DFT-r2SCAN gives Ga1 Sb1 a Hill shear modulus of 31.86 GPa, a VRH Young's modulus of 79.32 GPa, a C11 of 83.11 GPa, a C12 of 36.19 GPa and a C44 of 39.10 GPa. When Ga1 Sb1 (F-43m) is measured, the shear modulus is 34 GPa (polycrystal, 298 K), the Young's modulus is 88 GPa (zincblende, isotropic polycrystal average), the C11 is 88.5 GPa (single crystal, 298 K, adiabatic), the C12 is 40.2 GPa (300 K) and the C44 is 43.3 GPa (single crystal, 298 K, adiabatic).

GFN1-xTB (tight binding) gives w-BN a Hill shear modulus of 361.2 GPa, a VRH Young's modulus of 827.1 GPa, a C11 of 905.1 GPa, a C12 of 169.2 GPa and a C13 of 76.55 GPa. When BN (cubic, F-43m) is measured, the shear modulus is 405 GPa (polycrystal, 298 K). When BN (hexagonal, P63/mmc) is measured, the Young's modulus is 85.495 GPa (ceramic, 298 K, hot-pressed, parallel to pressing).

SevenNet-l3i5 (machine-learned potential) gives Ba3 Hf1 O5 (space group #140) a Hill shear modulus of 28.78 GPa, a VRH Young's modulus of 73.92 GPa, a C11 of 90.68 GPa, a C12 of 24.92 GPa, a C13 of 46.31 GPa and a C33 of 107.2 GPa.

PET-OMAD-S (machine-learned potential) gives In4 N6 Sc1 Y1 (space group #8) a Hill shear modulus of 40.46 GPa, a VRH Young's modulus of 109.8 GPa, a Poisson's ratio ν_H in the Hill approximation of 0.357, a v_L (polycrystal) of 5.517 km s⁻¹, a speed of sound (shear waves, polycrystal) of 2.598 km s⁻¹ and an elastic-constant Debye temperature T_D of 348.1 K.

PET-MAD-S 1.6 (machine-learned potential) gives wurtzite InSb a Hill shear modulus of 20.39 GPa, a VRH Young's modulus of 52.93 GPa, a C11 of 73.56 GPa, a C12 of 32.64 GPa, a C13 of 23.67 GPa and a C33 of 86.34 GPa. In experiments on InSb (zincblende, F-43m), the shear modulus is 24.2 GPa (isotropic polycrystal average) and the Young's modulus is 61.9 GPa (isotropic polycrystal average).

DFT (LDA) gives Si5 Sn1 (space group #156) a Hill shear modulus of 45.66 GPa, a VRH Young's modulus of 115.6 GPa, a C11 of 142.8 GPa, a C12 of 57.76 GPa, a C13 of 41.56 GPa and a C33 of 172.0 GPa.

PET-MAD-S 1.6 (machine-learned potential) gives C2 In1 Lu6 Zn1 (space group #123) a Hill shear modulus of 69.04 GPa, a VRH Young's modulus of 166.5 GPa, a C11 of 196.1 GPa, a C12 of 44.04 GPa, a C13 of 42.12 GPa and a C33 of 199.0 GPa.

SevenNet-l3i5+D3(BJ) (machine-learned potential) predicts that Hf1 O10 Zr4 (space group #139) has a Hill shear modulus of 93.88 GPa, a VRH Young's modulus of 249.2 GPa, a C11 of 357.3 GPa, a C12 of 227.5 GPa, a C13 of 134.3 GPa and a C33 of 455.7 GPa.

EAM (force field) gives Co1 Fe1 Ni1 (space group #156) a Hill shear modulus of 55.83 GPa, a VRH Young's modulus of 149.7 GPa, a C11 of 274.1 GPa, a C12 of 114.7 GPa, a C13 of 82.70 GPa and a C33 of 298.2 GPa. In the lab, Co1 Fe1 Ni1 (alloy, Fm-3m) shows a shear modulus of 65 GPa (isotropic average from single-crystal sound velocities) and a Young's modulus of 174 GPa (isotropic average from single-crystal sound velocities).

PET-OMat-S (machine-learned potential) predicts that CaF2-type NiSi2 has a Hill shear modulus of 39.30 GPa, a VRH Young's modulus of 107.9 GPa, a C11 of 178.3 GPa, a C12 of 122.8 GPa and a C44 of 49.60 GPa.

PET-OMat-S+D3(BJ) (machine-learned potential) predicts that Cu1 Se2 Y1 (space group #14) has a Hill shear modulus of 34.93 GPa and a VRH Young's modulus of 90.19 GPa.

PET-OMat-S+D3(BJ) (machine-learned potential) gives Na5SrCaP3 (space group I-4m2) a Hill shear modulus of 19.64 GPa, a VRH Young's modulus of 48.12 GPa, a C11 of 55.43 GPa, a C12 of 20.60 GPa, a C13 of 15.63 GPa and a C33 of 49.07 GPa.

PBEsol+D3(BJ) gives Al2 As1 P1 (space group #31) a Hill shear modulus of 42.43 GPa, a VRH Young's modulus of 108.9 GPa, a Poisson's ratio ν_H in the Hill approximation of 0.283, an empirical-model Hv of 6.407 GPa and a v_L (polycrystal) of 6.691 km s⁻¹.

PET-OMAD-S (machine-learned potential) gives 3C-SiC (space group F-43m) a Hill shear modulus of 173.5 GPa, a VRH Young's modulus of 409.3 GPa, an energy relative to the P63mc phase of -1.54 meV/atom, a Poisson's ratio ν_H in the Hill approximation of 0.179, an empirical-model Hv of 26.20 GPa and a v_L (polycrystal) of 11.75 km s⁻¹. In experiments on it, the shear modulus is 192 GPa (zinc blende (3C, beta), quoted earlier experiment), the Young's modulus is 420 GPa (β), the Poisson's ratio is 0.17 (3C, 298 K, isotropic aggregate average from single-crystal elastic constants), the Vickers hardness is 34 GPa and the longitudinal speed of sound is 11.2 km/s (cubic).

MACE-MPA-0+D3(BJ) (machine-learned potential) gives Lu1 O3 Y1 (space group #11) a Hill shear modulus of 52.41 GPa, a VRH Young's modulus of 141.7 GPa, a Poisson's ratio ν_H in the Hill approximation of 0.352, a v_L (polycrystal) of 5.369 km s⁻¹, a speed of sound (shear waves, polycrystal) of 2.566 km s⁻¹ and an elastic-constant Debye temperature T_D of 365.3 K.

DFT-PBEsol gives As1 Nb1 (space group #109) (remark: doubtful) a Hill shear modulus of 91.76 GPa and a C44 of 85.89 GPa.